Calculated properties

compound, symmetry, case, theory, remark, result, measured
GaNbO4, "P21/c, monoclinic", on the lattice of AlNbO4, HSE06@PBE, -, calculated direct band gap 4.204 eV, -
SnGeSe2, Cmc21, -, rev-vdW-DF2, doubtful: the gap is so narrow that the bands may be inverted, hole eff. mass (directional harmonic avg.) 0.295 mₑ, -
Sr2HfRuO6, "P4/mcc, tetragonal", -1.2% biaxial strain in the (001) plane, MACE-MPA-0 (machine-learned potential), -, volume 13 A^3/atom, -
BeHfP2, R3m, at 1 GPa, GGA-PBE, -, volume 20 A^3/atom, -
W2Mo2S7Se, Cm, -, rev-vdW-DF2, doubtful, CBM effective mass 0.55 mₑ, -
CaYPS, "P4/mmm, tetragonal", -, LDA, -, calculated band gap Eg 0.0 eV, -
Ca3PCl3, Pm-3m, +1.2% shear strain between [110] and [001], GGA-PBEsol, -, strain energy 0.238 meV per atom; shear stress 0.254 GPa, -
NbN, "Fm-3m, cubic", -, LDA, -, Hill-averaged Poisson ratio 0.318; longitudinal wave velocity of the polycrystalline aggregate 7.930 km/s; S-wave velocity of the polycrystalline material 4.095 km/s; Debye temperature derived from elastic moduli 625.3 K, "Poisson's ratio 0.26 (sound velocity), Debye temperature 363 K (calorimetric, heat capacity); NbN (hexagonal epsilon-NbN, P63/mmc): longitudinal speed of sound 8.77 km/s (ceramic, 300 K, ultrasonic interferometry), transverse speed of sound 4.91 km/s (ceramic, 300 K, ultrasonic interferometry)"
W2CrO9, "P-3m1, trigonal", -, GGA-PBEsol, -, formation enthalpy -1.9 eV per atom, -
InGa3Se3S, P3m1, +1.5% biaxial strain in the (0001) plane, PBE+D3(BJ), -, lattice constant a 3.850 angstrom; lattice parameter c 15.79 angstrom; mass density 4.860 g/cm^3; avg. NN distance rNN 2.507 angstrom; shortest Ga–neighbor distance in the first coordination shell 2.427 angstrom; maximum distance from Ga to its first-shell neighbors 2.613 angstrom, -
MoSe2, -, "free-standing 2D crystal, +1% biaxial strain in its plane", GGA-PBEsol, -, ionisation energy 5.4 eV, -
ZrSnGe2O8, P2/m, -, SevenNet-0 (machine-learned potential), -, volume 11 A^3/atom, -
Ag2HfWO6, "C2, monoclinic", -, PET-OMat-S (machine-learned potential), -, GH 15.74 GPa; Young's modulus (Voigt–Reuss–Hill average) 43.35 GPa; Hill-averaged Poisson ratio 0.378; longitudinal wave velocity of the polycrystalline aggregate 3.472 km/s; S-wave velocity of the polycrystalline material 1.540 km/s; Debye temperature derived from elastic moduli 201.8 K, -
C15 YAl2, -, "+1% biaxial strain in the (001) plane, other dimensions held", r²SCAN, -, N(E) within ~0.2 eV of EF 0.529 states/eV per atom, -
AsF5, "I4/m, tetragonal", -1.6% biaxial strain in the (001) plane, r²SCAN+D4, -, "strain energy 0.582 meV per atom; average in-plane normal stress (+ tensile, − compressive) -0.471 GPa", -
TiRh2Al, "P4/mmm, tetragonal", -, GGA-PBEsol, -, N(E) within ~0.2 eV of EF 0.836 states/eV per atom; average Fermi velocity 2.930 10⁵ m/s, -